First-principles data

Formula & Symmetry & Case & Functional & Result & experimental value \\
\hline
LaPt4B4 & P42/n & - & PBE & bulk modulus K 191 GPa & - \\
NiAuAl3 intermetallic & P3m1, #156 & - & r2SCAN & formation energy -0.50 eV/atom & - \\
SrSiB2O6 & P1, #1 & - & r2SCAN & formation energy -2.92 eV/atom & - \\
wurtzite LiF & P63mc & - & r2SCAN, an upper bound & potential well depth ΔE of the polar state -7.4 meV/atom; ferroelectric switching barrier 4.4 meV/atom & - \\
Mn6Pt9Ga4 intermetallic & C2/m, #12 & - & r2SCAN & formation energy -0.69 eV/atom & - \\
yttrium copper oxide Y2Cu2O5 & C2/c, #15 & - & r2SCAN & V/N 13.7 Å3/atom & Y2Cu2O5 (Pna21): volume 13.05 Å³/atom (diffraction) \\
NH4FeS2 & C2/c, #15 & - & r2SCAN & formation energy -0.46 eV/atom & - \\
Hf3In intermetallic & Pm-3n, #223 & - & r2SCAN & V/N 21.6 Å3/atom & - \\
barium cobalt oxide BaCoO3 & R-3m, #166 & - & r2SCAN & maximum local magnetic moment 2.83 Bohr magnetons; magnetization 0.37 T; magnitude of the spin polarisation P at the Fermi energy 100 %; energetic preference for ferromagnetism over the lowest-lying alternative ordering 10 meV per magnetic atom & BaCoO3 (P63/mmc): ordered moment 0.53 μB (for Co, by neutron diffraction, on a powder) \\
K2Pb(CO3)2 & R-3m, #166 & - & r2SCAN & density 4.05 g/cm^3; energy relative to the most stable decomposition products 12 meV/atom; E_coh 5.06 eV/atom & - \\
YScPd intermetallic & Pnma, #62 & - & PBEsol & formation energy -0.65 eV/atom & - \\
A15 Ti3Pt & - & double counting: fixed, kelvin: 600 & PBEsol+DMFT at 600 K with a fixed double counting & magnetic-ion share of the DMFT DOS at the gap edge where that share is smaller (0 if gapless or if a wide band sets the gap) 0.0 % & - \\